Compound & Space group & Case & Functional & Remark & Result & measured \\
\hline
hexagonal Sc3In & P63/mmc & - & r2SCAN+rVV10 & - & average volume per atom 22.9 Å^3/atom & volume = 23.13 Å³/atom (diffraction) \\
Y2Mo4O15 & P21/c & - & r2SCAN meta-GGA & - & E_form -2.60 eV per atom & - \\
CsSmGeSe4 & P212121 & - & LAK & - & average volume per atom 33.1 Å^3/atom & volume = 31.04 Å³/atom (298 K, diffraction) \\
C15 ScIr2 & Fd-3m & - & HSE06+D3 & - & lattice parameter a 7.255 Å & a = 7.346 Å (C15 Cu2Mg type) \\
LiH & Fm-3m & - & revPBE & - & longitudinal wave velocity vl 10.5 km s⁻¹; shear-wave speed 7.07 km s⁻¹; TD 1126 K & longitudinal speed of sound = 10.05 km/s (polycrystal, 298 K, 7Li isotope, ultrasound), transverse speed of sound = 6.7 km/s (polycrystal, 298 K, 7Li isotope, shock waves), Debye temperature = 1190 K (calorimetric, 7Li isotope, low-temperature value) \\
Ba2GdInTe5 & Cmc21 & - & r2SCAN+rVV10 & - & lattice parameter a 4.560 Å; b-axis lattice constant 20.265 Å; cell length c 14.185 Å & a = 4.501, b = 20.064, c = 14.078 Å (153 K, diffraction, on the paper's own axes) \\
tetragonal NaBH4 & P42/nmc & - & vdW-DF2 & - & calculated minimum direct band gap 6.57 eV & - \\
sylvanite (AgAuTe4) & - & - & revPBE & without LO-TO splitting & top zone-centre optical mode 161 cm-1 & highest zone-centre phonon = 158 cm⁻¹ (300 K, polarized Raman) \\
VMoO5 & P4/n & - & vdW-DF-cx & - & E_form -2.17 eV per atom & - \\
omeiite (OsAs2) & Pnnm & on the r2SCAN structure & r2SCANh & - & calculated Eg 1.28 eV & optical gap = 0.9 eV (298 K, diffuse reflectance) \\
rhombohedral KIO3 & R3m & - & r2SCAN meta-GGA & of the electrons alone, at long wavelengths & refractive index (RI) 1.84 & KIO3 (monoclinic): refractive index = 1.828 (single crystal, at 589 nm, middle principal value) \\
CsInTe2 & C2/c & - & r2SCAN+D4 & - & average volume per atom 43.7 Å^3/atom & volume = 42.56 Å³/atom (293 K, diffraction) \\
penroseite (NiSe2) & - & - & r2SCANh & - & E_form -0.48 eV per atom & formation enthalpy = -109 kJ/mol (give or take 0.044, at 298 K) \\
Zr2Co & I4/mcm & - & r2SCAN0 & - & lattice parameter a 6.390 Å; cell length c 5.839 Å & a = 6.367, c = 5.513 Å (CuAl2 type) \\
diamond cubic Si & - & - & PET-OMat, harmonic, on a structure that the potential relaxed and DFT didn't & the same as without the splitting, since it has no polar mode & highest Γ-point phonon frequency including LO-TO splitting 506 cm-1 & zone-centre LO phonon = 520 cm⁻¹ (Raman scattering) \\
FeBr2 & P-3m1 & - & BLYP & it relaxed far from the starting structure & calculated Eg 0.00 eV & - \\
rutile MnF2 & P42/mnm & - & r2SCAN+D4 & - & spin magnetic moment μS on the manganese atom 4.21 Bohr magnetons & ordered moment = 5 μB (rutile, for Mn) \\
Cs2TeI6 & Fm-3m & - & revTPSS & - & average volume per atom 46.9 Å^3/atom & - \\
half-Heusler TiCoSb & F-43m & - & OFR2 & - & E_form -0.71 eV per atom & - \\
CaMg2Bi2 & P-3m1 & - & r2SCAN, corrected for spin-orbit coupling & - & calculated Eg 0.51 eV & - \\
black orthorhombic CsPbI3 & - & - & rev-vdW-DF2 & - & E_form -1.03 eV per atom & formation enthalpy = -538.9 kJ/mol (solution calorimetry in DMSO) \\
Ga4SnS7 & Pc & - & revPBE & - & E_form -0.62 eV per atom & - \\
wurtzite GaN & P63mc & - & r2SCAN+D3 & of the electrons alone, at long wavelengths & refractive index (RI) 2.32; birefringence magnitude 0.0343 & refractive index = 2.5 (wurtzite, 298 K, near band gap energy) \\
CsCl-type YCu & - & - & RPBE & - & E_form -0.26 eV per atom & formation enthalpy = -39 kJ/mol \\